Within PBE0@PBE, an ultrathin sheet of ordered GeAs₀.₅P₀.₅ (space group No. 8) (layer count 2) is found to have a computed energy gap of 1.90 eV.
Within DFT (PBE), the (101̄0) facet of layered hexagonal aluminium nitride (5.7 Å thick) is found to have an average nearest-neighbor distance ⟨d_NN⟩ of 1.878 Å, a slab thickness d between the centres of the outermost atoms of 3.886 Å and a shortest interatomic distance d_min of 1.865 Å.
The (100) facet of WGeSi (space group No. 107) (8.1 Å thick) was studied in DFT (PBE), where its WF equals 4.83 eV.
Within PET-OMat-S (machine-learned potential), a neutral cadmium-on-aluminum antisite (next to 5 Al, 2 Cd and 2 Cu) in Cu₃CdAl₈ (space group No. 65) (vs. pure elements, 24 atoms/cell) is found to have an energy of formation of 0.51 eV.
tetragonal BaZn₂As₂ was studied in r2SCAN meta-GGA, where its electronic density of states near the Fermi level (within about 0.4 eV) equals 0.041 states/eV per atom.
Within DFT (PBEsol), a neutral As vacancy (5-fold site) in Zr2As3Se (space group P4mm) (24-atom cell, from the pure elements) is found to have an energy of formation of 2.58 eV.
The (100) surface of In2Al5 (space group C2/m) (8.9 Å film) was studied in DFT-LDA, where its computed energy gap equals 0.00 eV.
Within DFT (PBEsol), Ga10AlSbP12 (space group P1) is found to have an enthalpy of formation of -0.31 eV/atom.
The (010) facet of ordered W₀.₅Mo₀.₅Si₂ (space group No. 65) (11.7 Å thick) was studied in r2SCAN+rVV10, where its WF equals 4.64 eV.
Within DFT-LDA, the (101̄0) facet of manganese monoselenide (space group No. 194) (13.1 Å thick) (remark: not the ground state; doubtful: it includes the strain energy of another functional's geometry) is found to have a surface energy γ of 0.83 J/m2.
Within DFT (PBEsol), NiIrSi₂ (space group No. 31) is found to have an enthalpy of formation of -0.69 eV/atom.
Within r2SCAN meta-GGA, a neutral titanium vacancy defect (site 1 of 2) in NASICON-type CaTi₄P₆O₂₄ (vs. pure elements, 35 atoms/cell) (remark: doubtful: it includes the strain energy of another functional's geometry) is found to have an energy of formation of 18.25 eV.
zircon-type scandium(III) phosphate was studied in DFT-LDA, where its average volume per atom equals 10.1 A^3/atom. In experiments on it, the volume is 10.50 Å³/atom (diffraction).
The (112̄0) facet of ordered Hf₀.₅Ti₀.₅Si (space group No. 166) (5.7 Å thick) was studied in DFT (PBE), where its electronic density of states near the Fermi level (within about 0.2 eV) equals 0.795 states/eV per atom.
Within MACE-MPA-0 (machine-learned potential), the (112̄0) facet of BaCd₂Sb₂ (space group No. 164) (9.7 Å thick) is found to have a surface energy γ of 0.43 J/m2.
Ga₂AlP₂As (space group No. 156) was studied in PBE+SOC, where its directional harmonic mean hole mass ⟨1/m_h*⟩⁻¹ equals 0.192 m₀.
A neutral hydrogen interstitial in Ga₅N₂P₂As (space group No. 160) (40-atom host supercell) was studied in r2SCAN meta-GGA, where its electronic density of states near the Fermi level (within about 0.4 eV) equals 0.071 states/eV per atom.
Cs5Sr2Sb3 (space group I4/mmm) was studied in SevenNet-l3i5 (machine-learned potential), where its Hill shear modulus equals 5.53 GPa, its Young's modulus E in the Hill approximation equals 14.35 GPa, its elastic stiffness c11 equals 20.03 GPa, its elastic stiffness c12 equals 10.44 GPa, its elastic stiffness c13 equals 6.86 GPa and its elastic stiffness c33 equals 18.13 GPa.
silicon(IV) oxide (space group No. 82) was studied in SevenNet-0 (machine-learned potential), where its average volume per atom equals 16.7 A^3/atom. Experimentally, SiO2 (P3221) has a volume of 12.56 Å³/atom (diffraction).
Within PW91, an ultrathin sheet of Pt₃SeS₅ (remark: doubtful: it includes the strain energy of another functional's geometry) is found to have a ΔE_mix vs. isostructural 2D PtSe₂ and 2D PtS₂ of 3.672 meV/atom.
Bi₂InSbTe₆ (space group No. 8) was studied in PET-OMat-S+D3(BJ) (machine-learned potential), where its Hill shear modulus equals 15.73 GPa, its Young's modulus E in the Hill approximation equals 41.14 GPa and its ν_VRH equals 0.308.
Copper incorporated on the nickel sublattice (next to 4 Co, 4 Ni and 4 Pt) in Ni₄Co₃Pt (space group No. 123) (dopant: Cu, 12.5%) was studied in DFT (PBEsol), where its lattice parameter a equals 2.527 Å, its lattice constant c equals 14.00 Å, its average nearest-neighbor distance at the 12-coordinate dopant site equals 2.549 Å and its lattice volume change on a per-atom basis equals 0.570 %.
F substituting for O (next to 2 Ir and 1 Ti) in TiIr2NbO8 (space group Cmmm) (1 in 16) was studied in SevenNet-l3i5 (machine-learned potential), where its substitutional energy equals -0.57 eV.
Within SevenNet-l3i5+D3(BJ) (machine-learned potential), AlGaO₃ (space group No. 161) is found to have an average volume per atom of 9.2 A^3/atom.
Within DFT-LDA, GaAl5N5P (space group P3m1) is found to have an electronic density of states near the Fermi level (within about 0.4 eV) of 0.086 states/eV per atom.
wurtzite indium mononitride (space group No. 186) was studied in r2SCAN meta-GGA (remark: doubtful: the gap is so narrow that the bands may be crossed or inverted), where its computed energy gap equals 0.12 eV. Measurements on it find a band gap of 0.7 eV (photoluminescence).
SbNiO₃ (space group No. 146) was studied in r2SCAN meta-GGA, where its maximum site-projected spin moment equals 1.616 μ_B.
An ultrathin sheet of ordered Sn₀.₅Ge₀.₅Se₂ (space group No. 10) (1-layer-thick film) was studied in rev-vdW-DF2, where its computed energy gap equals 0.20 eV.
rutile magnesium difluoride was studied in PET-MAD-S 1.6 (machine-learned potential), where its enthalpy of formation equals -3.86 eV/atom. Experimentally, MgF2 (P42/mnm) has a formation enthalpy of -1124 kJ/mol (298 K, fluorine bomb calorimetry).
Within PET-MAD-S 1.6+D3(BJ) (machine-learned potential), TiAsCl (space group No. 156) (remark: without LO-TO splitting) is found to have a highest phonon wavenumber at q = 0 (without LO–TO splitting) of 339 cm⁻¹.
Within DFT (PBEsol), the (112̄0) facet of ordered W₀.₅Mo₀.₅N (space group No. 187) (4.3 Å thick) is found to have an average nearest-neighbor distance ⟨d_NN⟩ of 2.071 Å, a slab thickness d between the centres of the outermost atoms of 2.685 Å and a shortest interatomic distance d_min of 2.038 Å.
TiNb₂Al₉ (space group No. 12) was studied in DFT-LDA, where its enthalpy of formation equals -0.43 eV/atom.